Simulation summary

At the HSE level, YScN2 (P4/mmm) shows a calculated E_gap of 0.97 eV.
At the GGA-PBE level, Pb2Ge2SSeTe2 (Pmm2) shows a calculated E_gap of 0.28 eV.
At the DFT-LDA level, the (100) surface plane of PtZrSi2 (Pmn21) (8.1 Å thick) shows a calculated E_gap of 0.00 eV.
According to vdW-DF-C09, Sn3GeS4Se4 (P3m1) has a calculated E_gap of 0.45 eV.
At the HSE level, BiGa3O7 (R3m) shows a calculated E_gap of 1.83 eV.
At the r2SCAN+D3(BJ) level, the (11-20) surface plane of HgCdSTe (P3m1) (6.6 Å thick) shows a calculated E_gap of 1.66 eV.
According to GGA-PBE, the (100) surface of WTiO4 (I-4m2) (3.9 Å film) has a calculated E_gap of 0.00 eV.
At the HSE06@PBE level, MoWO6 (Pmc21) shows a calculated E_gap of 2.96 eV.
According to GGA-PBE, a sheet of Hf2S2TeSe has a calculated E_gap of 0.00 eV.
According to HSE06@PBE, a sheet of 1T-SnSSe (2-layer-thick film) has a calculated E_gap of 1.46 eV. Experiment gives SnSSe (alloy, P-3m1) a band gap of 1.59 eV (nanostructure, diffuse reflectance).
According to DFT-LDA, the (110) surface plane of cubic FeVSb (4.1 Å thick) (remark: doubtful) has a calculated E_gap of 0.00 eV.
At the GGA-PBE level, CdZnS2 (P3m1) shows a calculated E_gap of 1.27 eV.